First-principles data

formula  symmetry  system  theory  remark  result  experiment
WS2  -  sheet, on the lattice of WSe2  GGA-PBE  -  lowest optical phonon at the zone centre (negative if imaginary) 273.0 cm⁻¹  -
Y2O2Se  P-3m1  +1% uniaxial strain along [0001]  SevenNet-l3i5 (machine-learned potential)  -  energy relative to the unstrained cell 0.757 meV/atom; uniaxial stress, positive in tension 1.369 GPa  -
ordered InP0.875As0.125  Fmm2  +1% biaxial strain in the (001) plane  GGA-PBEsol  -  volume 26.0 Å³ per atom  -
Cd2Mn3O8  C2/m  +3% biaxial strain in the (010) plane, other dimensions held  LDA  -  largest spin moment on one atom 2.743 μB; mean in-plane stress, positive in tension 10.38 GPa  -
B6N5P  Cm  -2.4% biaxial strain in the (001) plane  GGA-PBE  doubtful  hole mass (harmonic mean over directions) 0.310 m_e  -
HfSiO4  F-43m  -0.8% biaxial strain in the (001) plane  GGA-PBE  -  static dielectric constant 3.9  unstrained HfSiO4 (amorphous): static permittivity = 15
SiSn  P63mc  -  GFN1-xTB (tight binding)  -  volume 27.5 Å³ per atom  -
ordered LiTa0.5Nb0.5O3  P4/m  -  BLYP+U  doubtful  hole mass (harmonic mean over directions) 1.918 m_e  -
MoCl3  -  sheet, +3.6% biaxial strain in its plane  rSCAN  -  largest spin moment on one atom 0.814 μB  -
AgZn2GaO4  P2/m  -  MACE-MPA-0 (machine-learned potential)  -  bulk modulus 136 GPa  -
MgGeN2  R3m  +2% biaxial strain in the (0001) plane  HSE06  -  calculated smallest direct gap 0.998 eV  MgGeN2 (Pna21): band gap = 4.28 eV (film, optical transmittance)
Cd2SSe  P4/mmm  -  GGA-PBEsol  -  lattice constant a 3.904 Å; lattice constant c 5.533 Å; density 6.614 g/cm³; mean distance to the nearest neighbour 2.760 Å; shortest distance from Se to its first shell of neighbours 2.760 Å; longest distance from Se to its first shell of neighbours 2.766 Å  -
NbWS4  -  2D sheet, +1% uniaxial strain in its plane, at right angles to a shortest lattice vector  LDA  -  calculated band gap 0.00 eV  -
MgZn4CdS6  C2  -  MACE-MPA-0 (machine-learned potential)  -  lowest optical phonon at the zone centre (negative if imaginary) 68.95 cm⁻¹  -
Ga2NP  P3m1  -  PET-OMAD-S (machine-learned potential)  -  volume 15.4 Å³ per atom  -
Co3NiGe4  R3  +0.8% biaxial strain in the (0001) plane  LDA  -  volume 11.8 Å³ per atom  -